Computed values

Task: estimate the r2SCAN+D3(BJ) result for S2 Se2 Ti1 Zr1 (P2/m).
Answer: volume per atom 22.3 Å3/atom

Q: What does MACE-MPA-0 (machine-learned potential) give for Al1 Hf1 Ir1 Ru1 (F-43m) (uniaxially strained by +1% along [111])?
A: The volume per atom is 15.5 Å3/atom.

Task: estimate the r2SCAN+D3(BJ) result for Ge1 In1 Te3 (P-31m).
Answer: volume per atom 31.9 Å3/atom

Task: estimate the LDA result for Al4N3P (P-43m) (+0.75% biaxial strain in the (001) plane).
Answer: volume per atom 12.5 Å3/atom

Q: What does GGA-PBEsol give for Hf1 Mo1 Rh1 Zr1 (P4mm) (P = 9 GPa)?
A: The volume per atom is 16.6 Å3/atom.

Task: estimate the HSE result for Hf2Si3C4Ge (R3m) (at 6 GPa).
Answer: volume per atom 13.9 Å3/atom

Q: What does PBEsol0 give for La1 O4 Y1 (P1) (biaxially strained by +3% in the (010) plane)?
A: The volume per atom is 14.2 Å3/atom.

Q: What does GGA-PBEsol give for Ba1 Ga3 Ru1 (I4mm)?
A: The volume per atom is 22.2 Å3/atom.

Task: estimate the PET-MAD-S 1.6+D3(BJ) (machine-learned potential) result for As1 La1 S2 (Cm).
Answer: volume per atom 30.0 Å3/atom

Q: What does GGA-PBEsol give for Ge1 Si2 W3 (P4/mmm)?
A: The volume per atom is 14.3 Å3/atom.

Q: What does PET-OMat-S (machine-learned potential) give for calcium indium sulfide (CaIn2S4) (Cccm)?
A: The volume per atom is 25.0 Å3/atom.
Experimentally, CaIn2S4 (Fd-3m) has a volume of 22.33 Å³/atom (diffraction).

Q: What does optB88-vdW give for BAl3P3As (Pm)?
A: The volume per atom is 19.0 Å3/atom.